We ran DFT (PBE) on Cu<sub>2</sub>Pt<sub>3</sub> [P-3m1] and found that its density of states within about 0.2 eV of the Fermi level is 1.337 states/eV per atom, its Drude plasma energy (mean over directions) is 5.182 eV, its Drude plasma energy (in the basal plane) is 4.957 eV, its Drude plasma energy (along c) is 5.606 eV, its resistivity times mean free path, ρλ (mean over directions) is 7.807 10⁻¹⁶ Ω m² and its resistivity times mean free path, ρλ (in the basal plane) is 8.503 10⁻¹⁶ Ω m².
We ran DFT (PBEsol) on La<sub>3</sub>Ti<sub>2</sub>N<sub>3</sub>O<sub>4</sub> [I-4m2] (-1.5% uniaxial strain along [001]) and found that its volume is 13.0 Å³ per atom.
Measurements on unstrained HfO2 (monoclinic, P21/c) find a smallest direct gap of 5.61 eV (powder, 300 K, diffuse reflectance). We ran HSE06@PBE on HfO<sub>2</sub> [P4<sub>2</sub>/nmc] (-3.6% biaxial strain in the (001) plane) and found that its computed smallest direct gap is 6.556 eV.
We ran DFT (PBEsol) on In2GaP3 [Cm] and found that its density is 4.615 g/cm³, its mean distance to the nearest neighbour is 2.436 Å, its lattice constant a is 21.03 Å, its lattice constant b is 4.046 Å, its lattice constant c is 7.029 Å and its β of the conventional cell is 109.3 °.
As measured, Na2PtO3 (Fddd) has a volume of 11.17 Å³/atom (diffraction). When Na<sub>2</sub>PtO<sub>3</sub> [Fddd] is calculated with DFT (PBE), the volume is 11.6 Å³ per atom.
When Y<sub>3</sub>NiC<sub>4</sub> [Immm] is calculated with DFT (PBE), the net moment is 0.00 μB per atom.
When MgZn<sub>2</sub>O<sub>3</sub> [P-3m1] (at 6 GPa) is calculated with r2SCAN meta-GGA, the mean electronic relative permittivity is 4.068.
We ran r2SCAN meta-GGA on AlBN<sub>2</sub> [P3m1] (-4.5% biaxial strain in the (0001) plane, other dimensions held) and found that its computed smallest direct gap is 5.860 eV.
When TaGeSi [I4mm] is calculated with r2SCAN meta-GGA, the volume is 15.3 Å³ per atom.
We ran GW (G0W0@PBE) on Mo2SeTe3 [P3m1] (remark: doubtful) and found that its computed smallest direct gap is 1.253 eV.
In experiments on YBa2Cu3O7 (Pmmm), a = 3.814, b = 3.881, c = 11.639 Å (diffraction, on the paper's own axes). In experiments on unstrained YBa2Cu3O7 (Pmmm), the density is 6.383 g/cm³ (X-ray density from unit cell dimensions). When Y-123 (YBa<sub>2</sub>Cu<sub>3</sub>O<sub>7</sub>) (-4.5% biaxial strain in the (010) plane) is calculated with DFT (PBEsol), the lattice constant a is 3.617 Å, the lattice constant b is 4.024 Å, the lattice constant c is 10.98 Å, the density is 6.920 g/cm³, the mean distance to the nearest neighbour is 2.041 Å and the shortest distance from Y to its first shell of neighbours is 2.298 Å.
We ran DFT-LDA on Pt<sub>3</sub>PdGe<sub>2</sub>Si<sub>2</sub> [Pm] (at 4 GPa) and found that its volume is 14.9 Å³ per atom.
We ran DFT (PBE) on NiAl<sub>2</sub> [P-3m1] and found that its energy of formation is -0.31 eV per atom.
When Cd<sub>6</sub>HgSeTe<sub>6</sub> [Cm] is calculated with Stillinger-Weber (force field), the shear modulus (Hill average) is 20.20 GPa, the Young's modulus (Hill average) is 52.55 GPa, the Poisson's ratio (Hill average) is 0.301, the longitudinal speed of sound in a polycrystal is 3.386 km/s, the transverse speed of sound in a polycrystal is 1.807 km/s and the elastic Debye temperature is 187.4 K.
When K<sub>6</sub>HgTe<sub>4</sub> [P6<sub>3</sub>mc] is calculated with PET-MAD-S 1.6 (machine-learned potential), the lowest optical phonon at the zone centre (negative if imaginary) is 31.63 cm⁻¹.
When ordered W<sub>0.75</sub>Mo<sub>0.25</sub>S<sub>2</sub> [P-6m2] (+0.5% uniaxial strain along [1-100]) is calculated with PBE+D3(BJ) (remark: without LO-TO splitting), the top optical phonon is 466 cm⁻¹.
When TiTaNbCo<sub>9</sub> [Amm2] (+2% uniaxial strain along [100]) is calculated with DFT (PBE) (remark: doubtful: the cells may be in different spin or electronic states, so their differences needn't come from the stated change), the density of states within about 0.4 eV of the Fermi level is 1.032 states/eV per atom, the spin polarisation near the Fermi level is -50.01 %, the largest spin moment on one atom is 0.896 μB, the energy relative to the unstrained cell is 0.823 meV/atom and the uniaxial stress, positive in tension is 2.887 GPa.
When ordered Ga<sub>0.5</sub>Al<sub>0.5</sub>N [P4/mmm] is calculated with DFT (PBE), the lattice constant a is 2.953 Å, the lattice constant c is 4.180 Å, the density is 5.680 g/cm³, the mean distance to the nearest neighbour is 2.088 Å, the shortest distance from Ga to its first shell of neighbours is 2.088 Å and the longest distance from Ga to its first shell of neighbours is 2.090 Å.
When ilmenite-type LiAsO<sub>3</sub> [R-3] (+0.8% biaxial strain in the (0001) plane) is calculated with HSE06@PBE, the computed band gap is 5.25 eV.
We ran r2SCAN+D3(BJ) on WMoS<sub>2</sub>Te<sub>2</sub> [Cm] (+1.5% biaxial strain in the (100) plane, other dimensions held) and found that its mean distance to the nearest neighbour is 2.510 Å, its shortest distance from W to its first shell of neighbours is 2.391 Å and its longest distance from W to its first shell of neighbours is 2.392 Å.
When WSe2 (P63/mmc) is measured, the smallest direct gap is 1.69 eV (as the energy of the A exciton, extrapolated to 0 K, by reflectance contrast spectroscopy, on a flake 20 nm thick). When 2H-WSe<sub>2</sub> (-1% biaxial strain in the (0001) plane) is calculated with HSE06@PBE, the computed smallest direct gap is 2.328 eV.
When Eu<sub>2</sub>MgO<sub>3</sub> [Immm] is calculated with MACE-MPA-0 (machine-learned potential), the shear modulus (Hill average) is 55.72 GPa and the Young's modulus (Hill average) is 141.0 GPa.
When Zr3SiO8 [Amm2] (on the lattice of Zr3TiO8) is calculated with r2SCAN meta-GGA, the hole mass (harmonic mean over directions) is 2.901 m_e.
When AuMn<sub>2</sub>FeO<sub>4</sub> [Pmmm] is calculated with DFT-LDA, the volume is 10.4 Å³ per atom.
When ScFeB<sub>4</sub> [Pbam] is calculated with DFT (PBE), the net moment is 0.00 μB per atom.
We ran DFT (PBEsol) on an ultrathin sheet of WSSe (+0.8% biaxial strain in its plane) (remark: doubtful) and found that its electron affinity is 4.09 eV.
When Ru<sub>3</sub>Co<sub>2</sub>Ni [P-3m1] (on the lattice of Fe3Co2Ni) is calculated with r2SCAN meta-GGA, the net moment is 0.81 μB per atom.
We ran DFT-LDA on HfTi<sub>5</sub>N<sub>6</sub> [C2/m] (+1.6% biaxial strain in the (010) plane, other dimensions held) and found that its mean distance to the nearest neighbour is 2.101 Å, its shortest distance from Hf to its first shell of neighbours is 2.174 Å and its longest distance from Hf to its first shell of neighbours is 2.190 Å.
We ran GFN1-xTB (tight binding) on SnSi5C6 [Pm] (-0.75% biaxial strain in the (001) plane) and found that its computed smallest direct gap is 1.807 eV.
We ran r2SCAN meta-GGA on Ta<sub>2</sub>MoC<sub>3</sub> [P-3m1] and found that its density of states within about 0.2 eV of the Fermi level is 0.405 states/eV per atom.
When ordered Si<sub>0.5</sub>Sn<sub>0.5</sub> [F-43m] is calculated with optB88-vdW (remark: without LO-TO splitting), the top optical phonon is 334 cm⁻¹.
When InGa7Sb8 [P3m1] is calculated with LAK (remark: doubtful: it includes the strain energy of another functional's geometry), the energy of formation is -0.22 eV per atom.